Simulation summary

According to OFR2, ScTi2Si2 (scandium titanium silicide) (P4/mbm, no. 127) has a calculated band gap of 0.0 eV. At the DFT-PBEsol level, Ge1 O3 Zn1 (Amm2, no. 38) shows a heat of formation of -1.6 eV per atom. According to DFT-PBEsol, Mg4 O8 Pb1 Si1 (P3m1, no. 156) (remark: doubtful: the cell is unstable against strain in DFT) has a second-order elastic constant C11 of 130.9 GPa, a second-order elastic constant C12 of 80.58 GPa, a second-order elastic constant C13 of 59.01 GPa, a second-order elastic constant C33 of 280.1 GPa and a second-order elastic constant C44 of 19.95 GPa. According to DFT-HSE06, CdZnSSe (R3m) (-3% uniaxial strain along [0001]) has a calculated lowest direct band-gap energy E_dir of 1.782 eV. When Cd0.5Zn0.5S0.5Se0.5 (wurtzite, P63mc) is measured, the band gap is 2.43 eV (film, 300 K, optical transmission). According to SevenNet-0 (machine-learned potential), Se2 Te1 Zn3 (Imm2, no. 44) has a mean atomic volume of 26 Å³/atom. According to PET-OMat-S (machine-learned potential), CdHgSeTe (P3m1) has a heat of formation of -0.3 eV per atom. At the HSEsol+SOC level, Cu2Ag5 (C2/m) shows a mean atomic volume of 15 Å³/atom. At the HISS level, intermetallic TaRu3Al2 (P4/mmm, no. 123) shows a lowest q = 0 optical phonon frequency ν_opt (minus sign if imaginary) of 99.32 cm^-1. At the PET-OMAD-S (machine-learned potential) level, InAlPBi (P-4m2) shows a mean atomic volume of 28 Å³/atom. At the r2SCAN+rVV10 level, HgHfO3 (R-3c) shows an electron effective mass m* of 0.38 m₀. According to PET-MAD-S 1.6 (machine-learned potential), intermetallic Pt3Cd2 (P-3m1, no. 164) has a second-order elastic constant C44 of 48.50 GPa, a Poisson's ratio νH in the Hill approximation of 0.365, a polycrystalline P-wave velocity of 3.689 km s⁻¹, an isotropic aggregate VS of 1.701 km s⁻¹ and a Debye temperature from elastic constants of 222.7 K. At the DFT-r2SCAN level, MoAs (molybdenum arsenide) (P6_3/mmc, no. 194) shows a mean atomic volume of 16 Å³/atom. According to PET-OMAD-S (machine-learned potential), ordered Mg0.2Hg0.4Zn0.4Se (I-4m2, no. 119) (remark: without LO-TO splitting) has a highest-frequency Γ mode without LO–TO splitting of 308 cm^-1. At the GFN1-xTB (tight binding) level, SnGe4 (R3m) (at 1.5 GPa) shows a mean atomic volume of 25 Å³/atom. At the PET-OMat-S (machine-learned potential) level, SrNi2Ga3 (P6/mmm) shows a lowest q = 0 optical phonon frequency ν_opt (minus sign if imaginary) of 90.45 cm^-1. At the DFT-HSE06 level, Au2Ag3 (I4/mmm) (at 3 GPa) shows a lowest q = 0 optical phonon frequency ν_opt (minus sign if imaginary) of 76.94 cm^-1. According to DFT-PBEsol, B2 Cu1 Pt1 Rh4 Sc2 (I4/mmm, no. 139) has a mean atomic volume of 14 Å³/atom. According to rMS-RPBEl, intermetallic Au5ZnAl2 (Cmmm, no. 65) has a density of states N(E) averaged over approximately EF ± 0.2 eV of 0.199 states/eV per atom. At the TM level, epsilon-Ag3Sn (Pmmn) (+1.5% uniaxial strain along [010], other dimensions held) shows a density of states N(E) averaged over approximately EF ± 0.2 eV of 0.253 states/eV per atom. At the mBEEF level, KGaSi (P63/mmc) shows a mean atomic volume of 27 Å³/atom. At the DFT-PBEsol level, CsCdBiBr6 (cesium cadmium bismuth bromide) (P312, no. 149) shows a second-order elastic constant C33 of 11.56 GPa, a second-order elastic constant C44 of 4.96 GPa, a Poisson's ratio νH in the Hill approximation of 0.347, a polycrystalline P-wave velocity of 2.040 km s⁻¹, an isotropic aggregate VS of 0.988 km s⁻¹ and a Debye temperature from elastic constants of 96.21 K. According to SCAN+rVV10, KCuS (potassium copper sulfide) (Pnma, no. 62) has a calculated band gap of 1.9 eV. At the DFT-r2SCAN level, ordered K0.5Na0.5TlI2 (P2/m, no. 10) (+1.5% uniaxial strain parallel to [100]) shows a strain-induced change in total energy of 0.360 meV per atom and a σ_uniaxial (tensile > 0) of 0.188 GPa. At the MACE-MPA-0 (machine-learned potential) level, Pb2Zn2S3Te (Pm) shows a mean atomic volume of 27 Å³/atom.